Computed values

Crystal	Space group	System	measured	Theory	Remark	Result
Nb5Cr	Cmmm	-3.6% biaxial strain in the (010) plane	-	SevenNet-l3i5 (machine-learned potential)	without LO-TO splitting	highest Γ-point phonon frequency 225 cm-1
Li2ThBr6	P-31m	-	-	MACE-MPA-0+D3(BJ) (machine-learned potential)	-	incompressibility 15 GPa
AgCuCdSiS4	I-4	-	-	PBEsol	-	softest optical mode frequency at q = 0 (negative if unstable) 44.82 cm-1
rhombohedral In5N3Sb2	R-3m	-	-	LDA	doubtful: it includes the strain energy of another functional's geometry	enthalpy of formation 0.08 eV atom⁻¹
tetragonal Mg2Li2SbAs	P4mm	-	-	PET-OMat-S (machine-learned potential)	without LO-TO splitting	highest Γ-point phonon frequency 339 cm-1
tetragonal AuRb3I2	I4/mmm	-	-	r2SCAN	-	enthalpy of formation -1.31 eV atom⁻¹
tetragonal AuTi3	I4/mmm	on the lattice of Ti3Cu	-	PBEsol	doubtful	Fermi velocity averaged over the Fermi surface 1.960 10⁵ m/s
chalcopyrite InLiTe2	I-42d	+0.8% biaxial strain in the (110) plane	-	r²SCAN+D3(BJ)	-	softest optical mode frequency at q = 0 (negative if unstable) 44.61 cm-1; orientationally averaged electronic relative permittivity εr,∞ 6.442; isotropically averaged refractive index n(λ → ∞) 2.538
BaSrBiI	R3m	-	-	HISS	-	mean atomic volume 44.2 Å^3/atom
nine-layer rhombohedral RuBaO3	-	+0.8% uniaxial strain along [0001]	unstrained RuBaO3 (9-layer polytype, R-3m): highest zone-centre phonon 625 cm⁻¹ (single crystal, 300 K, Raman scattering)	PBEsol	without LO-TO splitting	highest Γ-point phonon frequency 660 cm-1
cubic Pd3NiRu4P4	P-43m	-	-	HSEsol	doubtful	density of states within about 0.4 eV of the Fermi energy 0.373 states/eV per atom
L12 InPt3	-	-	-	r²SCAN+SOC	-	enthalpy of formation -0.40 eV atom⁻¹
tetragonal ordered Ga0.6In0.4Bi	I-4m2	-	-	LDA	-	mean atomic volume 32.9 Å^3/atom
rhombohedral LiYO2	R-3m	-	-	MACE-MPA-0 (machine-learned potential)	-	Voigt–Reuss–Hill shear modulus 22.41 GPa; VRH-averaged elastic modulus E 62.24 GPa; single-crystal elastic constant C11 168.0 GPa; single-crystal elastic constant C12 51.30 GPa; single-crystal elastic constant C13 43.60 GPa; single-crystal elastic constant C33 229.3 GPa
monoclinic Zn6S5Te	Cm	+2% uniaxial strain along [010]	-	HSE06	-	softest optical mode frequency at q = 0 (negative if unstable) 50.88 cm-1
cubic HgPtTaLi	F-43m	-	-	r2SCAN	-	mean atomic volume 16.0 Å^3/atom
monoclinic Sr6AsN	C2/m	-3% uniaxial strain along [100]	-	r2SCAN	-	longest N–neighbour distance in the first coordination sphere 2.690 Å; mean transverse normal strain 1.351 %
monoclinic HgPdTl2Br6	C2/m	-	-	SevenNet-l3i5 (machine-learned potential)	-	incompressibility 6 GPa
cubic Sc6Y2O	Fm-3m	-	-	HSE06	-	calculated energy gap 0.00 eV
BeHg4Se5	I-4	+2% biaxial strain in the (001) plane	-	PBE0	-	calculated energy gap 1.08 eV
orthorhombic NbW2CN2	Imm2	on the lattice of Ta2NbCN2	-	r2SCAN	-	e-ph coupling constant 0.460; electronic mean free path at T = 300 K 5.644 nm
triclinic AlLuBr2Cl4	P1	-	-	LDA	doubtful	orientationally averaged effective hole mass (harmonic average) 2.546 m_0
BaSrTa2O6	P4/mmm	+1.2% shear strain between [001] and [110]	-	r²SCAN+rVV10	-	density of states within about 0.2 eV of the Fermi energy 0.241 states/eV per atom; strain energy Es 0.380 meV/atom; shearing stress (τ) 0.782 GPa
Ca3SiO5	P-43m	-	-	PBEsol	-	ν (Hill average) 0.324; longitudinal sound speed in the polycrystalline material 7.303 km s⁻¹; vt (polycrystal) 3.729 km s⁻¹; Debye temperature ΘD from the average sound velocity 523.2 K